First-principles data

HSE06 predicts that the (010) surface of AuAg4In (Cmmm) (12.5 Å film) (remark: doubtful) has an average DOS within approximately ±0.2 eV of the Fermi level of 0.229 states/eV per atom.

PBEsol gives PtCo(11-20) surface (R3m) (4.0 Å thin film) an electron work function of 5.03 eV.

OFR2 gives a neutral Ir vacancy in IrPTe (P213) (24-atom cell, from the pure elements) an energy of formation of 4.19 eV.

r2SCAN gives InPd2Ca2 (C2/c) a ρ of 5.905 g/cc, an average nearest-neighbor distance of 2.837 Å, a lattice parameter along the a axis of 10.15 Å, a length of lattice vector b of 5.729 Å, a length of lattice vector c of 8.160 Å and an angle between the a and c axes of the conventional cell of 104.7 °. When it is measured, a = 10.176, b = 5.741, c = 8.127 Å (X-ray powder and single-crystal diffraction, on the paper's own axes).

MACE-MPA-0 (machine-learned potential) gives the (001) surface of LaBiO4 (C2/c) (10.3 Å film) a surface energy γ of 0.79 J m-2.

WC predicts that Al_Ag (site 2 of 2) in Ag3PSe4 (Pmn2_1) (1 out of 12) (remark: doubtful: it includes the strain energy of another functional's geometry) has a substitution energy of -0.74 eV.

r2SCAN+rVV10 predicts that In_V (10-fold site) in V3SrO7 (Pmmn) (1 out of 12) has a M_tot per cell of 10 Bohr magnetons and a maximum local spin moment of 0.776 Bohr magnetons.

r2SCAN+SOC predicts that the (11-20) surface of Ru3PtAl4 (R-3m) (8.4 Å film) has an average DOS within approximately ±0.2 eV of the Fermi level of 0.515 states/eV per atom.

r2SCAN+SOC gives Ge_Ti^{0} (site 1 of 2) in NbTi3Ge8 (C222) (24 atoms per supercell) an average DOS within approximately ±0.4 eV of the Fermi level of 0.363 states/eV per atom.

r2SCAN gives Sn substituting for Al in Y3Ni6Al2 (Im-3m) (1 in 8) an average DOS within approximately ±0.4 eV of the Fermi level of 0.626 states/eV per atom.

Stillinger-Weber (force field) gives HgCd4S4Te (Cm) a G_VRH of 32.45 GPa, a Young's modulus (Voigt–Reuss–Hill average) of 81.97 GPa, a Poisson's ratio (Voigt–Reuss–Hill average) of 0.263, a longitudinal sound velocity vl (polycrystalline) of 4.213 km s⁻¹, a transverse elastic wave velocity in the polycrystal of 2.389 km s⁻¹ and a Debye temperature (elastic) of 265.4 K.

vdW-DF-C09 gives Ag3IrY4(110) surface (P4/mmm) (4.9 Å thin film) (remark: doubtful: it includes the strain energy of another functional's geometry) a surface energy γ of 1.37 J m-2.

HISS gives S_i^{0} in CoLi2GeS4 (Pc) (32 atoms per supercell) a calculated largest energy gap near the Fermi level of 3.117 eV, a calculated E_LUMO − E_HOMO of 3.117 eV, a M_tot per cell of 10 Bohr magnetons and a maximum local spin moment of 2.592 Bohr magnetons.

PBEsol gives Pd3Ta (P6_3/mmc) an average DOS within approximately ±0.2 eV of the Fermi level of 0.479 states/eV per atom.

HSE06 gives InScSe2(11-20) surface (R-3m) (5.8 Å thin film) a surface energy γ of 0.62 J m-2.

r2SCAN predicts that Cu2Au5(001) surface (C2/c) (10.9 Å thin film) has an average nearest-neighbor distance of 2.569 Å, a slab thickness d between the centres of the outermost atoms of 9.688 Å and a minimum nearest-neighbour distance of 2.490 Å.